## SnNi4Lu in F-43m, No. 216, +1% biaxial strain in the (001) plane
DFT-PBE results
density of states within about 0.2 eV of the Fermi level: 0.895 states/eV per atom
energy relative to the unstrained cell: 1.340 meV/atom
mean in-plane stress, positive in tension: 1.616 GPa

## Pd2SbHg in Fm-3m, No. 225
DFT-PBE results
density of states within about 0.2 eV of the Fermi level: 0.349 states/eV per atom

## α-chromium
DFT-PBE results
remark: doubtful
density of states within about 0.2 eV of the Fermi level: 0.709 states/eV per atom
mean Fermi velocity: 5.165 10⁵ m/s
shear modulus (Hill average): 123.0 GPa
Young's modulus (Hill average): 318.9 GPa
elastic constant C11: 490.4 GPa
elastic constant C12: 144.9 GPa
measured: shear modulus 115.4 GPa, Young's modulus 280 GPa (bulk), C11 350 GPa (single crystal, 300 K), C12 67.8 GPa (single crystal, 300 K)

## molybdenum
DFT (r2SCAN) results
density of states within about 0.2 eV of the Fermi level: 0.564 states/eV per atom
mean Fermi velocity: 8.393 10⁵ m/s
melting point: 2844 K
measured: melting point 2617 °C (cubic)

## AlBAs2 in P-3m1, No. 164
DFT (LDA) results
density of states within about 0.2 eV of the Fermi level: 0.344 states/eV per atom

## MoW2Nb2 in Cm, No. 8, +1.5% biaxial strain in the (001) plane
DFT (LDA) results
density of states within about 0.2 eV of the Fermi level: 0.526 states/eV per atom

## HfTaC2 in P4/mmm
DFT (LDA) results
density of states within about 0.2 eV of the Fermi level: 0.265 states/eV per atom
mean Fermi velocity: 7.974 10⁵ m/s

## NbSnS2Se2 in P3m1, No. 156
TPSS results
density of states within about 0.2 eV of the Fermi level: 0.520 states/eV per atom

## Pb3Sn2Si3 in R3m, No. 160
DFT-PBEsol results
density of states within about 0.2 eV of the Fermi level: 0.125 states/eV per atom

## Cu4AgPt in Cm, No. 8
DFT-PBEsol results
density of states within about 0.2 eV of the Fermi level: 0.307 states/eV per atom

## NiAgCu2In2 in P-6m2
DFT-PBEsol results
density of states within about 0.2 eV of the Fermi level: 0.331 states/eV per atom

## ordered CuSe0.25Te0.75 in P-6m2, No. 187
DFT-PBEsol results
remark: doubtful
density of states within about 0.2 eV of the Fermi level: 0.418 states/eV per atom